Simulation summary

half-Heusler RhScTe, start: r²SCAN / G0W0@r2SCAN / lowest direct r2SCAN+G0W0 bandgap 0.73 eV / offset of the smallest direct gap above the band gap in G0W0 starting from r2SCAN 0.00 eV
F₆GeK₂ in P3̄m1, start: r²SCAN / G0W0@r2SCAN / lowest direct r2SCAN+G0W0 bandgap 11.54 eV / offset of the smallest direct gap above the band gap in G0W0 starting from r2SCAN 0.02 eV
cubic BaO₃Zr / G0W0@r2SCAN / lowest direct r2SCAN+G0W0 bandgap 5.47 eV / offset of the smallest direct gap above the band gap in G0W0 starting from r2SCAN 0.31 eV; vs experimental value: smallest direct gap = 4.89 eV (cubic perovskite, UV-visible transmittance)
Br₂CY₂ in R3̄m, start: r²SCAN / G0W0@r2SCAN / lowest direct r2SCAN+G0W0 bandgap 1.83 eV / offset of the smallest direct gap above the band gap in G0W0 starting from r2SCAN 0.01 eV
RbTaO2(OH)2 in Ama2 / G0W0@r2SCAN / lowest direct r2SCAN+G0W0 bandgap 5.61 eV / offset of the smallest direct gap above the band gap in G0W0 starting from r2SCAN 0.27 eV
BrO₂Ta in Cmcm / G0W0@r2SCAN / lowest direct r2SCAN+G0W0 bandgap 3.68 eV / offset of the smallest direct gap above the band gap in G0W0 starting from r2SCAN 0.05 eV
Hf₂O₆RaSr in Cmmm / G0W0@r2SCAN / lowest direct r2SCAN+G0W0 bandgap 6.00 eV / offset of the smallest direct gap above the band gap in G0W0 starting from r2SCAN 0.03 eV
As₂H₄O₉Ti in I4, start: r²SCAN / G0W0@r2SCAN / lowest direct r2SCAN+G0W0 bandgap 6.50 eV / offset of the smallest direct gap above the band gap in G0W0 starting from r2SCAN 0.03 eV
beta-NaFeO2-type CdGeN₂ / G0W0@r2SCAN / lowest direct r2SCAN+G0W0 bandgap 2.32 eV / offset of the smallest direct gap above the band gap in G0W0 starting from r2SCAN 0.04 eV
Ge4Si in I41/a, start: r²SCAN / G0W0@r2SCAN / lowest direct r2SCAN+G0W0 bandgap 1.59 eV / offset of the smallest direct gap above the band gap in G0W0 starting from r2SCAN 0.46 eV; vs experimental value: Si0.2Ge0.8 (hexagonal (lonsdaleite, 2H) random alloy, P63/mmc): band gap = 0.57 eV (nanostructure, 4 K, photoluminescence)
Rh2O3 in R-3c / G0W0@r2SCAN / lowest direct r2SCAN+G0W0 bandgap 1.78 eV / offset of the smallest direct gap above the band gap in G0W0 starting from r2SCAN 0.17 eV; vs experimental value: Rh2O3 (III, Pbca): band gap = 1.2 eV
Sr2HfSnO6 in R-3, start: r²SCAN / G0W0@r2SCAN / lowest direct r2SCAN+G0W0 bandgap 6.67 eV / offset of the smallest direct gap above the band gap in G0W0 starting from r2SCAN 0.09 eV
Cl₁₁Ge₄Li₃ in P1̄, start: r²SCAN / G0W0@r2SCAN / lowest direct r2SCAN+G0W0 bandgap 4.52 eV / offset of the smallest direct gap above the band gap in G0W0 starting from r2SCAN 0.02 eV
Cs₂P₃ in Fmmm, start: r²SCAN / G0W0@r2SCAN / lowest direct r2SCAN+G0W0 bandgap 2.05 eV / offset of the smallest direct gap above the band gap in G0W0 starting from r2SCAN 0.00 eV
F₃K in R3̄m, start: r²SCAN / G0W0@r2SCAN / lowest direct r2SCAN+G0W0 bandgap 6.90 eV / offset of the smallest direct gap above the band gap in G0W0 starting from r2SCAN 0.06 eV
SnF3 in Fm-3m, start: r²SCAN / G0W0@r2SCAN / lowest direct r2SCAN+G0W0 bandgap 6.51 eV / offset of the smallest direct gap above the band gap in G0W0 starting from r2SCAN 0.57 eV
O₂RbSc in P6₃/mmc / G0W0@r2SCAN / lowest direct r2SCAN+G0W0 bandgap 6.45 eV / offset of the smallest direct gap above the band gap in G0W0 starting from r2SCAN 0.47 eV
BLiO₄Zn₂ in Pc / G0W0@r2SCAN / lowest direct r2SCAN+G0W0 bandgap 5.64 eV / offset of the smallest direct gap above the band gap in G0W0 starting from r2SCAN 0.00 eV
As₄Ba₂Si in I4̄2d / G0W0@r2SCAN / lowest direct r2SCAN+G0W0 bandgap 1.45 eV / offset of the smallest direct gap above the band gap in G0W0 starting from r2SCAN 0.06 eV
BrClF₂K₂ in I4mm, start: r²SCAN / G0W0@r2SCAN / lowest direct r2SCAN+G0W0 bandgap 6.65 eV / offset of the smallest direct gap above the band gap in G0W0 starting from r2SCAN 0.00 eV
B₂BeS₄ in Pna2₁ / G0W0@r2SCAN / lowest direct r2SCAN+G0W0 bandgap 3.76 eV / offset of the smallest direct gap above the band gap in G0W0 starting from r2SCAN 0.00 eV
F₂HKMg in P4/mmm, start: r²SCAN / G0W0@r2SCAN / lowest direct r2SCAN+G0W0 bandgap 9.93 eV / offset of the smallest direct gap above the band gap in G0W0 starting from r2SCAN 0.25 eV
GaCl in Cmcm / G0W0@r2SCAN / lowest direct r2SCAN+G0W0 bandgap 2.87 eV / offset of the smallest direct gap above the band gap in G0W0 starting from r2SCAN 0.52 eV
CaAl2Si2-type BaCd2As2 in P-3m1, start: r²SCAN / G0W0@r2SCAN / lowest direct r2SCAN+G0W0 bandgap 1.01 eV / offset of the smallest direct gap above the band gap in G0W0 starting from r2SCAN 0.00 eV; vs experimental value: band gap = 0.73 eV (powder, photoluminescence)